crystal	symmetry	case	functional	remark	result	lab value
Ba2BiTaO6	Pmm2	+3% uniaxial strain along [001]	GLLB-SC	-	computed Eg^dir 3.912 eV	Ba2BiTaO6 (R-3): band gap 3.2 eV (film, 40 nm, optical absorption)
CdLi₂Sb₂Sr	Pmc2₁	-	DFT-PBEsol	-	mean atomic volume 25.3 A^3/atom	-
titanium(IV) oxide	P3₁21	-	DFT-PBE	doubtful	softest optical mode frequency at q = 0 (negative if unstable) 31.88 1/cm	-
ordered Sn₀.₃₇₅Si₀.₁₂₅Ge₀.₅	R3	ε_biax = -1% in the (0001) plane	DFT-PBEsol	-	N(E) within ~0.2 eV of EF 0.331 states/eV per atom; strain energy Es 1.344 meV/atom; mean in-plane normal stress in the tension-positive convention -0.953 GPa	-
gallium mononitride	P6₃/mmc	-	GW (G0W0@LDA)	-	computed Eg^dir 2.980 eV	GaN (wurtzite, P63mc): band gap 3.4 eV (optical)
ordered ZnS₀.₅Se₀.₅	P-4m2	ε_biax = +0.5% in the (001) plane	DFT-PBE	-	average electron effective mass 0.13 m0	-
PdRuSi₄Ti₂	Pm	under 3 GPa pressure	WC	-	N(E) within ~0.2 eV of EF 0.648 states/eV per atom	-
MoReS₄	P-6m2	-	rev-vdW-DF2	-	lattice parameter along the a axis 3.172 Å; unit cell dimension c 12.16 Å; calculated density 6.434 g/cm³; mean nearest-neighbour distance 2.408 Å	-
FePO3	R3m	-0.5% biaxial strain in the (0001) plane	DFT-PBEsol	-	magnetic moment 0.00 μ_B/atom	-
Fe₂In₃S₈Sc	R-3m	ε_biax = -0.75% in the (0001) plane	SevenNet-l3i5 (machine-learned potential)	-	strain energy Es 0.787 meV/atom; mean in-plane normal stress in the tension-positive convention -0.787 GPa	-
Ga₃LuO₆	Cm	ε_biax = -1.2% in the (010) plane	DFT-PBE	-	maximum distance from Lu to its first-shell neighbors 2.234 Å; out-of-plane strain ε⊥ for the (010) orientation 0.737 %	-
PbO	-	sheet, +2% uniaxial strain along a shortest lattice vector, other dimensions held	DFT-PBEsol	-	EA 2.22 eV	-
Pb₃Se₄Zn	P3m1	-	DFT-PBE	-	average electron effective mass 0.45 m0	-
tetragonal BaTiO3	P4mm	-	DFT (r2SCAN)	-	computed Eg^dir 2.666 eV	smallest direct gap 3.05 eV (tetragonal, single crystal, 298 K, from k^2 extrapolation, optical absorption edge)
ordered Hf₀.₂₅Zr₀.₇₅Si	Pm	-	DFT (LDA)	-	N(E) within ~0.2 eV of EF 0.255 states/eV per atom	-
hexagonal boron nitride	-	under uniaxial strain of -3% in the [1-100] direction	vdW-DF-C09	-	mean atomic volume 8.4 A^3/atom	unstrained BN (P63/mmc): volume 9.04 Å³/atom (diffraction)